Calculated properties

Compound & Space group & System & Theory & Remark & K_0 [GPa] & measured \\
\hline
monoclinic GaAgSe2O8 & C2/m, #12 & - & DFT-PBEsol & - & 43 & - \\
cubic In2Pd & Fm-3m, #225 & - & PET-OMAD-S (machine-learned potential) & - & 82 & - \\
In3BNSb3 & R3m & - & PET-OMat-S (machine-learned potential) & - & 43 & - \\
orthorhombic Ga2AlCo4Ge & Pmmm, #47 & - & PET-OMat-S (machine-learned potential) & - & 164 & - \\
rhombohedral Au2Mo3Ti3 & R32, #155 & - & PET-MAD-S 1.6 (machine-learned potential) & - & 178 & - \\
tetragonal Au4VNb3 & I4/mmm, #139 & - & DFT-HSE06 & - & 167 & - \\
monoclinic K2NaCsI4 & P2/m, #10 & - & SevenNet-l3i5 (machine-learned potential) & - & 10 & - \\
tetragonal Al2LaSb & P4/mmm, #123 & - & DFT-PBEsol & - & 66 & - \\
trigonal Ta3NaRb2O9 & P-3m1, #164 & - & MACE-MPA-0+D3(BJ) (machine-learned potential) & - & 186 & - \\
LaYInZn & F-43m & - & PET-OMat-S (machine-learned potential) & - & 51 & - \\
orthorhombic AgPdSrK & Amm2, #38 & - & DFT-PBEsol & - & 24 & - \\
Cs4AuI2Cl & P2/m & - & DFT-PBEsol & - & 11 & - \\
orthorhombic VKTe3 & C2221, #20 & - & DFT-PBEsol & - & 24 & - \\
rhombohedral MoTa4 & R-3m, #166 & - & EAM (force field) & - & 203 & - \\
tetragonal GaCuHf4 & I422, #97 & - & DFT-HSE06 & - & 119 & - \\
Mg10GdY & C2/m & - & MACE-MPA-0 (machine-learned potential) & - & 39 & - \\
Cs2SrSn2Se4 & C2/m & - & PET-MAD-S 1.6 (machine-learned potential) & - & 20 & - \\
rhombohedral TaMgN2 & R-3m, #166 & - & PET-OMat-S (machine-learned potential) & - & 210 & - \\
rhombohedral CaAs2S4 & R-3m, #166 & - & SevenNet-l3i5+D3(BJ) (machine-learned potential) & - & 50 & - \\
trigonal TiSc & P-3m1, #164 & 2 + 2 superlattice & DFT-PBEsol & - & 78 & - \\
trigonal TaHf2C3 & P-3m1, #164 & - & DFT-r2SCAN & - & 282 & - \\
tetragonal In2ZrHfSc4 & I4/mmm, #139 & - & HSE12s & - & 77 & - \\
triclinic ordered La2Se2.5S0.5 & P-1, #2 & - & DFT-r2SCAN & - & 40 & - \\
rhombohedral Zn2CdMgO4 & R3m, #160 & - & SevenNet-l3i5 (machine-learned potential) & - & 116 & - \\
ScZr3C & Pm-3m & - & DFT-PBEsol & - & 125 & - \\
orthorhombic PbMg2GeN4 & Pmn21, #31 & - & DFT-PBEsol & - & 130 & - \\
CaF2-type nickel disilicide & - & - & DFT-PBEsol & - & 156 & - \\
Ba5In & P4/mmm & - & HSE12 & - & 10 & - \\
triclinic W8TiTa & P-1, #2 & - & DFT-PBEsol & - & 288 & - \\
FeIr7 & Fm-3m & - & DFT-HSE06 & not the ground state & 359 & - \\
hexagonal Pb2GaFe3 & P6/mmm, #191 & - & DFT-PBEsol & - & 107 & - \\
rock-salt lithium bromide & Fm-3m, #225 & - & DFT (LDA) & - & 34 & bulk modulus 26.3 GPa (4.2 K) \\